DFT results

According to PBEsol+DMFT at 600 K with a fixed double counting, paramagnetic, V2Mn3Al in P-3m1, trigonal (double counting: fixed, bands: pbesol, kelvin: 600) has a paramagnet's gap by DMFT of 0.0 eV, a mass enhancement by DMFT of 1.50, an electronic heat capacity coefficient γ by DMFT, per formula unit of 18.3 mJ/(mol K²), a paramagnet's largest lasting local moment along one axis by DMFT of 0.60 μB and a largest instantaneous local moment along one axis by DMFT of 2.00 μB.
At the PBEsol+DMFT at 600 K with a fixed double counting, paramagnetic level, MoFeGe in Pnma, orthorhombic (double counting: fixed, bands: pbesol, kelvin: 600) shows a paramagnet's gap by DMFT of 0.0 eV, a paramagnet's largest lasting local moment along one axis by DMFT of 1.63 μB and a largest instantaneous local moment along one axis by DMFT of 2.22 μB.
At the r2SCAN+DMFT at 600 K with a fixed double counting, paramagnetic level, Fe2Rh3Si in P-3m1, trigonal (double counting: fixed, bands: r2scan, kelvin: 600) shows a paramagnet's gap by DMFT of 0.0 eV, a paramagnet's largest lasting local moment along one axis by DMFT of 2.81 μB and a largest instantaneous local moment along one axis by DMFT of 2.97 μB.
At the PBEsol+DMFT at 600 K with a fixed double counting, paramagnetic level, MgHfVN3 in P21/m (double counting: fixed, bands: pbesol, kelvin: 600) shows a paramagnet's gap by DMFT of 0.0 eV, a mass enhancement by DMFT of 1.94, an electronic heat capacity coefficient γ by DMFT, per formula unit of 11.4 mJ/(mol K²), a paramagnet's largest lasting local moment along one axis by DMFT of 0.76 μB and a largest instantaneous local moment along one axis by DMFT of 1.89 μB.
At the r2SCAN+DMFT at 600 K with a fixed double counting, paramagnetic level, Cr2CAs in R-3m, rhombohedral (double counting: fixed, bands: r2scan, kelvin: 600) shows a paramagnet's gap by DMFT of 0.0 eV, a paramagnet's largest lasting local moment along one axis by DMFT of 0.70 μB and a largest instantaneous local moment along one axis by DMFT of 2.10 μB.
At the PBEsol+DMFT at 600 K with a fixed double counting, paramagnetic level, Nb2V4InSn in Pmmn, orthorhombic shows a paramagnet's gap by DMFT of 0.0 eV, a mass enhancement by DMFT of 1.52, an electronic heat capacity coefficient γ by DMFT, per formula unit of 35.4 mJ/(mol K²), a largest instantaneous local moment along one axis by DMFT of 2.02 μB and a paramagnet's largest lasting local moment along one axis by DMFT of 0.53 μB.
At the PBEsol+DMFT at 600 K with a fixed double counting, paramagnetic level, HfTi2Ni9 in P6_3/mmc, hexagonal (double counting: fixed, bands: pbesol, kelvin: 600) shows a paramagnet's gap by DMFT of 0.0 eV, a mass enhancement by DMFT of 1.24, an electronic heat capacity coefficient γ by DMFT, per formula unit of 12.2 mJ/(mol K²), a paramagnet's largest lasting local moment along one axis by DMFT of 0.06 μB and a largest instantaneous local moment along one axis by DMFT of 1.61 μB.
At the r2SCAN+DMFT at 600 K with a fixed double counting, paramagnetic level, Fe2TiGa in I4/mmm, tetragonal (double counting: fixed, bands: r2scan, kelvin: 600) shows a paramagnet's gap by DMFT of 0.0 eV and a paramagnet's largest lasting local moment along one axis by DMFT of 0.60 μB.
According to PBEsol+DMFT at 600 K with J = 0.6 eV and a fixed double counting, paramagnetic, Ti5Fe2AlC5 in P4/mmm (j: 0.6, double counting: fixed, bands: pbesol, kelvin: 600) has a paramagnet's gap by DMFT of 0.0 eV, a mass enhancement by DMFT of 1.89, an electronic heat capacity coefficient γ by DMFT, per formula unit of 34.2 mJ/(mol K²), a paramagnet's largest lasting local moment along one axis by DMFT of 0.95 μB and a largest instantaneous local moment along one axis by DMFT of 1.88 μB.
According to r2SCAN+DMFT at 600 K with J = 0.73 eV and a fixed double counting, paramagnetic, Mn3AlC in Pm-3m (j: 0.73, double counting: fixed, bands: r2scan, kelvin: 600) has a paramagnet's gap by DMFT of 0.0 eV, a paramagnet's largest lasting local moment along one axis by DMFT of 1.54 μB and a largest instantaneous local moment along one axis by DMFT of 2.41 μB.
At the PBEsol+DMFT at 600 K, paramagnetic level, CrTiMoO6 in P4_2nm, tetragonal (double counting: following, kelvin: 600) shows a paramagnet's gap by DMFT of 0.5 eV, a paramagnet's largest lasting local moment along one axis by DMFT of 2.90 μB and a largest instantaneous local moment along one axis by DMFT of 3.07 μB.
At the PBEsol+DMFT at 600 K with a fixed double counting, paramagnetic level, Ti3Co3GaGe2 in P-62m (double counting: fixed, bands: pbesol, kelvin: 600) shows a paramagnet's gap by DMFT of 0.0 eV, a mass enhancement by DMFT of 1.62, an electronic heat capacity coefficient γ by DMFT, per formula unit of 39.0 mJ/(mol K²), a paramagnet's largest lasting local moment along one axis by DMFT of 0.48 μB and a largest instantaneous local moment along one axis by DMFT of 1.63 μB.
According to PBEsol+DMFT at 600 K with a fixed double counting, paramagnetic, VAs in Cmcm, orthorhombic (double counting: fixed, kelvin: 600) has a paramagnet's gap by DMFT of 0.0 eV, a mass enhancement by DMFT of 2.20, an electronic heat capacity coefficient γ by DMFT, per formula unit of 12.1 mJ/(mol K²), a paramagnet's largest lasting local moment along one axis by DMFT of 0.90 μB and a largest instantaneous local moment along one axis by DMFT of 2.09 μB. Measurements on VAs (Pnma) find a band gap of 0 eV (metallic, no gap).
According to r2SCAN+DMFT at 600 K with a fixed double counting, paramagnetic, Zr3Pd4As4 in Pm, monoclinic has a paramagnet's gap by DMFT of 0.0 eV, a mass enhancement by DMFT of 1.01, an electronic heat capacity coefficient γ by DMFT, per formula unit of 2.3 mJ/(mol K²), a largest instantaneous local moment along one axis by DMFT of 0.75 μB and a paramagnet's largest lasting local moment along one axis by DMFT of 0.02 μB.
At the r2SCAN+DMFT at 600 K, paramagnetic level, Ba2TiVO6 in I4_1/amd, tetragonal (double counting: following, bands: r2scan, kelvin: 600) shows a paramagnet's gap by DMFT of 0.0 eV, a paramagnet's largest lasting local moment along one axis by DMFT of 0.74 μB and a largest instantaneous local moment along one axis by DMFT of 1.57 μB.